{"compound": "AlGa3N4", "space_group": "P3m1", "system": "+2% uniaxial deformation along [0001]", "method": "GGA-PBE", "length of lattice vector a [Å]": 3.184, "unit-cell edge length c [Å]": 10.60, "calculated density [g/cm3]": 5.214, "mean nearest-neighbor separation [Å]": 1.950, "shortest N–X distance (X in the first shell) [Å]": 1.927, "longest center-to-vertex distance in the N coordination polyhedron [Å]": 2.007}
{"compound": "Ni8CN", "space_group": "P4/mmm", "system": "spins ferromagnetic", "method": "GGA-PBE", "length of lattice vector a [Å]": 3.736, "unit-cell edge length c [Å]": 7.462, "calculated density [g/cm3]": 7.902, "mean nearest-neighbor separation [Å]": 2.014}
{"compound": "Hf2CaBaO6", "space_group": "Pmm2", "system": "at p = 2 GPa", "method": "GGA-PBEsol", "length of lattice vector a [Å]": 4.099, "lattice constant b [Å]": 5.801, "unit-cell edge length c [Å]": 5.872, "calculated density [g/cm3]": 7.496, "mean nearest-neighbor separation [Å]": 2.147, "shortest Ba–X distance (X in the first shell) [Å]": 2.839}
{"compound": "Sn3Sb2", "space_group": "Pn-3m", "method": "GGA-PBEsol", "length of lattice vector a [Å]": 7.057, "calculated density [g/cm3]": 5.665, "mean nearest-neighbor separation [Å]": 3.056, "shortest Sb–X distance (X in the first shell) [Å]": 3.056, "longest center-to-vertex distance in the Sb coordination polyhedron [Å]": 3.056}
{"compound": "Na2SrGeS4", "space_group": "I-42m", "system": "-3% uniaxial strain along [001]", "method": "r²SCAN", "length of lattice vector a [Å]": 7.207, "unit-cell edge length c [Å]": 7.284, "calculated density [g/cm3]": 2.936, "mean nearest-neighbor separation [Å]": 2.443, "shortest Ge–X distance (X in the first shell) [Å]": 2.221, "longest center-to-vertex distance in the Ge coordination polyhedron [Å]": 2.221, "observed": "unstrained Na2SrGeS4 (trigonal, R3c): density 2.998 g/cm³ (calculated from X-ray cell)"}
{"compound": "B2 RuTi", "space_group": "Pm-3m", "method": "GGA-PBEsol", "length of lattice vector a [Å]": 3.045, "calculated density [g/cm3]": 8.758, "mean nearest-neighbor separation [Å]": 2.637, "shortest Ru–X distance (X in the first shell) [Å]": 2.637, "longest center-to-vertex distance in the Ru coordination polyhedron [Å]": 2.637, "observed": "a = 3.06 Å (CsCl type)"}
{"compound": "CoAg", "space_group": "P-6m2", "method": "GGA-PBE", "length of lattice vector a [Å]": 2.709, "unit-cell edge length c [Å]": 4.598, "calculated density [g/cm3]": 9.475, "mean nearest-neighbor separation [Å]": 2.709, "shortest Co–X distance (X in the first shell) [Å]": 2.709, "longest center-to-vertex distance in the Co coordination polyhedron [Å]": 2.781}
{"compound": "NiCoRu", "space_group": "I4mm", "method": "GGA-PBEsol", "length of lattice vector a [Å]": 2.552, "unit-cell edge length c [Å]": 10.46, "calculated density [g/cm3]": 10.66, "mean nearest-neighbor separation [Å]": 2.478}
{"compound": "CuSnO2", "space_group": "P4mm", "method": "rVV10", "length of lattice vector a [Å]": 3.866, "unit-cell edge length c [Å]": 4.321, "calculated density [g/cm3]": 5.510, "mean nearest-neighbor separation [Å]": 2.046}
{"compound": "Ga2In3P4As", "space_group": "R3m", "system": "at p = 8 GPa", "method": "GGA-PBEsol", "length of lattice vector a [Å]": 3.935, "unit-cell edge length c [Å]": 48.44, "calculated density [g/cm3]": 5.235, "mean nearest-neighbor separation [Å]": 2.367, "shortest As–X distance (X in the first shell) [Å]": 2.396, "longest center-to-vertex distance in the As coordination polyhedron [Å]": 2.544}
{"compound": "Zn2Cd2S3Se", "space_group": "P3m1", "system": "+1% uniaxial deformation along [0001]", "method": "GGA-PBEsol", "length of lattice vector a [Å]": 3.980, "unit-cell edge length c [Å]": 13.30, "calculated density [g/cm3]": 4.829, "mean nearest-neighbor separation [Å]": 2.421, "shortest Se–X distance (X in the first shell) [Å]": 2.445, "longest center-to-vertex distance in the Se coordination polyhedron [Å]": 2.453}
{"compound": "TiLa2O5", "space_group": "Pnma", "system": "+1% equibiaxial strain in (001)", "method": "GGA-PBEsol", "length of lattice vector a [Å]": 11.07, "lattice constant b [Å]": 3.941, "unit-cell edge length c [Å]": 11.21, "calculated density [g/cm3]": 5.509, "mean nearest-neighbor separation [Å]": 2.061, "shortest La–X distance (X in the first shell) [Å]": 2.354, "observed": "TiLa2O5 (Pnma): a = 10.97, b = 3.93, c = 11.37 Å (diffraction, on the paper's own axes); unstrained TiLa2O5 (Pnma): density 5500 kg/m³"}
{"compound": "InKH2O2", "space_group": "Pm", "method": "GGA-PBEsol", "length of lattice vector a [Å]": 2.904, "lattice constant b [Å]": 5.004, "unit-cell edge length c [Å]": 5.180, "calculated density [g/cm3]": 4.148, "mean nearest-neighbor separation [Å]": 1.466, "β (conventional cell) [degrees]": 91.63}
{"compound": "Bi2Sb2Se3Te3", "space_group": "Cm", "method": "PBE+D3(BJ)", "length of lattice vector a [Å]": 19.62, "lattice constant b [Å]": 4.210, "unit-cell edge length c [Å]": 7.290, "calculated density [g/cm3]": 7.120, "mean nearest-neighbor separation [Å]": 2.923, "β (conventional cell) [degrees]": 97.14}
{"compound": "VTaN2", "space_group": "Amm2", "system": "-0.8% equibiaxial strain in (001)", "method": "r²SCAN", "length of lattice vector a [Å]": 2.841, "lattice constant b [Å]": 5.488, "unit-cell edge length c [Å]": 9.920, "calculated density [g/cm3]": 11.16, "mean nearest-neighbor separation [Å]": 2.106, "shortest N–X distance (X in the first shell) [Å]": 2.091}
{"compound": "wurtzite CuI", "space_group": "P63mc", "system": "-0.8% uniaxial deformation along [0001]", "method": "GGA-PBE", "length of lattice vector a [Å]": 4.297, "unit-cell edge length c [Å]": 7.002, "calculated density [g/cm3]": 5.649, "mean nearest-neighbor separation [Å]": 2.625, "shortest I–X distance (X in the first shell) [Å]": 2.625, "longest center-to-vertex distance in the I coordination polyhedron [Å]": 2.631, "observed": "unstrained CuI (F-43m): density 5.65 g/cm³ (298 K); unstrained CuI (wurtzite, P63mc): a = 4.31 Å (298 K)"}
{"compound": "Sc2MnRh5C2", "space_group": "P4/mbm", "method": "GGA-PBE", "length of lattice vector a [Å]": 9.228, "unit-cell edge length c [Å]": 3.106}
{"compound": "Hf3P2S3", "space_group": "P-62m", "system": "+0.5% biaxial strain in the (0001) plane", "method": "GGA-PBE", "length of lattice vector a [Å]": 7.148, "unit-cell edge length c [Å]": 3.557, "calculated density [g/cm3]": 7.317, "mean nearest-neighbor separation [Å]": 2.575, "shortest Hf–X distance (X in the first shell) [Å]": 2.495, "longest center-to-vertex distance in the Hf coordination polyhedron [Å]": 2.815}
{"compound": "Cd2AsCl", "space_group": "P3m1", "system": "-3.6% equibiaxial strain in (0001)", "method": "GGA-PBE", "length of lattice vector a [Å]": 4.346, "unit-cell edge length c [Å]": 7.309, "calculated density [g/cm3]": 4.656, "mean nearest-neighbor separation [Å]": 2.609, "shortest Cd–X distance (X in the first shell) [Å]": 2.539, "longest center-to-vertex distance in the Cd coordination polyhedron [Å]": 2.796}
{"compound": "Ga2B2N3P", "space_group": "Pmm2", "method": "rev-vdW-DF2", "length of lattice vector a [Å]": 3.053, "lattice constant b [Å]": 6.707, "unit-cell edge length c [Å]": 5.334, "calculated density [g/cm3]": 3.559, "mean nearest-neighbor separation [Å]": 1.709}
{"compound": "TiZr3O8", "space_group": "P-4m2", "system": "at p = 2 GPa", "method": "GGA-PBEsol", "length of lattice vector a [Å]": 3.528, "unit-cell edge length c [Å]": 10.27, "calculated density [g/cm3]": 5.843, "mean nearest-neighbor separation [Å]": 2.030, "shortest O–X distance (X in the first shell) [Å]": 1.986, "longest center-to-vertex distance in the O coordination polyhedron [Å]": 2.049}
{"compound": "Al8C4S3O", "space_group": "R3m", "system": "+0.5% biaxial strain in the (0001) plane", "method": "GGA-PBEsol", "length of lattice vector a [Å]": 6.795, "unit-cell edge length c [Å]": 17.98, "calculated density [g/cm3]": 2.606, "mean nearest-neighbor separation [Å]": 1.997, "shortest Al–X distance (X in the first shell) [Å]": 1.882, "longest center-to-vertex distance in the Al coordination polyhedron [Å]": 2.003}
{"compound": "Ti2CaBaO6", "space_group": "P4/mmm", "method": "GGA-PBEsol", "length of lattice vector a [Å]": 3.918, "unit-cell edge length c [Å]": 7.817, "calculated density [g/cm3]": 5.109, "mean nearest-neighbor separation [Å]": 2.099, "shortest O–X distance (X in the first shell) [Å]": 1.892, "longest center-to-vertex distance in the O coordination polyhedron [Å]": 2.017}
{"compound": "Nb2TaCO2", "space_group": "Cm", "system": "+1% uniaxial deformation along [010]", "method": "GGA-PBE", "length of lattice vector a [Å]": 7.842, "lattice constant b [Å]": 2.998, "unit-cell edge length c [Å]": 5.931, "calculated density [g/cm3]": 9.933, "mean nearest-neighbor separation [Å]": 2.235, "shortest C–X distance (X in the first shell) [Å]": 2.219}
{"compound": "Ga16Co6RuTa6", "space_group": "Fm-3m", "method": "GGA-PBE", "length of lattice vector a [Å]": 11.87}
{"compound": "Mn3GdSr2O8", "space_group": "P4/mmm", "method": "PBE+U", "length of lattice vector a [Å]": 3.914, "unit-cell edge length c [Å]": 11.81}
{"compound": "rhombohedral perovskite GaLaO3", "method": "GGA-PBE", "length of lattice vector a [Å]": 5.595, "unit-cell edge length c [Å]": 13.46, "calculated density [g/cm3]": 7.006, "mean nearest-neighbor separation [Å]": 2.086, "shortest La–X distance (X in the first shell) [Å]": 2.412, "longest center-to-vertex distance in the La coordination polyhedron [Å]": 2.412, "observed": "a = 5.579, c = 13.54 Å (high-temperature, LaAlO3 type, high-temperature phase, hexagonal axes); GaLaO3 (perovskite, Pnma): density 7.208 g/cm³ (from unit-cell volume)"}
{"compound": "scheelite NbLaO4", "system": "-1% equibiaxial strain in (001)", "method": "GGA-PBE", "length of lattice vector a [Å]": 5.375, "unit-cell edge length c [Å]": 11.83, "calculated density [g/cm3]": 5.748, "mean nearest-neighbor separation [Å]": 1.975, "shortest O–X distance (X in the first shell) [Å]": 1.872, "longest center-to-vertex distance in the O coordination polyhedron [Å]": 1.872, "observed": "unstrained NbLaO4 (monoclinic, C2/c): density 5.906 g/cm³ (powder, X-ray density, XRD unit cell)"}
{"compound": "Hg4SSeTe2", "space_group": "P3m1", "method": "r²SCAN", "length of lattice vector a [Å]": 4.471, "unit-cell edge length c [Å]": 29.29, "calculated density [g/cm3]": 7.655, "mean nearest-neighbor separation [Å]": 2.704}
{"compound": "Pt2MoSi3", "space_group": "Pmc21", "system": "+3% uniaxial deformation along [100]", "method": "r²SCAN", "length of lattice vector a [Å]": 3.597, "lattice constant b [Å]": 9.107, "unit-cell edge length c [Å]": 5.461, "calculated density [g/cm3]": 10.59, "mean nearest-neighbor separation [Å]": 2.443, "shortest Si–X distance (X in the first shell) [Å]": 2.389, "observed": "Pt2MoSi3 (Pmc21): a = 3.484, b = 9.151, c = 5.482 Å (293 K, diffraction, on the paper's own axes)"}
{"compound": "AgW4Ta3", "space_group": "Pm", "system": "at p = 10 GPa", "method": "GGA-PBE", "length of lattice vector a [Å]": 2.727, "lattice constant b [Å]": 4.587, "unit-cell edge length c [Å]": 10.49, "calculated density [g/cm3]": 17.61, "mean nearest-neighbor separation [Å]": 2.717, "shortest Ta–X distance (X in the first shell) [Å]": 2.727}
{"compound": "SnBiSbTe4", "space_group": "R3m", "method": "rVV10", "length of lattice vector a [Å]": 4.473, "unit-cell edge length c [Å]": 42.15, "calculated density [g/cm3]": 6.546, "mean nearest-neighbor separation [Å]": 3.142}